Computed values

Within DFT (PBE), B2 YAu (space group Pm-3m, #221) is found to have a mean atomic volume of 23.4 Å³/atom. In the lab, it shows a volume of 22.54 Å³/atom (diffraction).
Within rSCAN, HfNbO4 (space group Pc, #7) is found to have a DOS within ~0.4 eV of EF of 0.411 states/eV per atom.
Within DFT (PBEsol), ZrVTe8 (space group P422) (+1% uniaxial strain along [110]) is found to have an avg. transverse strain εT of -0.227 %.
Within PW91, PtNi3Ge4 (space group Pm, #6) (remark: doubtful: it includes the strain energy of another functional's geometry) is found to have an E_form of -0.29 eV per atom.